Computed values

[r2SCAN] tetragonal NbCo2Ga [P4/mmm]: cell volume per atom = 12.7 Å3/atom; vs experiment: NbCo2Ga (Fm-3m): volume 13.17 Å³/atom (diffraction)
[PBE] C15 LaNi2: D(E) averaged from about 0.2 eV below to about 0.2 eV above E_F = 0.570 states/eV per atom